[r²SCAN+rVV10] Cs2CuHSe2(100) surface (space group No. 12): IP = 3.51 eV
[r²SCAN] Rh3PbC (space group Pm-3m): crystal density = 12.29 g/cc, decomposition energy ΔEd (compound minus competing phases) = 195 meV/atom, cohesive energy Ec = 5.21 eV atom⁻¹, DOS at EF = 1.09 per eV per atom
[VASP (mBJ)] 20 µm of 2H-SiC, doped to 4e15 cm⁻³ (remark: an upper limit): log10 tunneling leakage at breakdown = -20 A/cm²
[r²SCAN] Zr2Ru2PtGe2 (space group No. 115): magnetic moment per atom = 0.00 Bohr magnetons per atom
[r²SCAN+rVV10] La2RhPtH (space group No. 38): magnetic moment per atom = 0.00 Bohr magnetons per atom
[VASP (PBEsol with hybrid band edges)] AlSb grown in a hydrogen ambient (10^−1 bar, 400 °C, anion share 0.27) with Zn at a doping level of 10^17.6 cm⁻³ and given a post-growth anneal at 400 °C: log10 p (cm^-3) = 17.52, common logarithm of the compensating charge per cubic centimetre = 12.35, solute supersaturation Δμ = -0.215 eV
[PBE] Pt3In8 (space group Cmmm): formation energy per atom = -0.36 eV atom⁻¹
[r²SCAN+rVV10] CsNO2(001) surface (space group No. 14): surface energy γ = 0.24 J m-2
[VASP (rev-vdW-DF2)] SiO2 (ATO, 325 K, 2 bar), binary CF4/N2, feed y_CF4 = 10%, p_des = 0.02 bar: cyclic adsorption capacity = 0.398 mmol/g
[r²SCAN+rVV10] Li2PbZnO4 (space group No. 31): crystal density = 6.05 g/cc, decomposition energy ΔEd (compound minus competing phases) = 26 meV/atom, cohesive energy Ec = 4.04 eV atom⁻¹
[HSE06+D3] Li3Bi (space group No. 225): formation energy per atom = -0.72 eV atom⁻¹; vs measured: formation enthalpy -230 kJ/mol (298 K, thermochemical tables)
[r²SCAN+rVV10] CrTiO5 (space group No. 36): V/N = 15.0 Å³ per atom
[r²SCAN+rVV10] Ag2ZrI6 (space group No. 148): formation energy per atom = -0.70 eV atom⁻¹
[r²SCAN+rVV10] TiOBr2 (space group No. 44): formation energy per atom = -2.00 eV atom⁻¹
[r²SCAN+rVV10] Ta2SiB2 (space group No. 63), spin polarization neglected: V/N = 12.1 Å³ per atom
[VASP (PBE, rigid bands)] H|Ge2Si1|H at −1% strain with 6×10¹² electrons per cm²: electric-field-induced change in Eg = 78 meV, voltage on the gate = 1.63 V, CET = 1.76 nm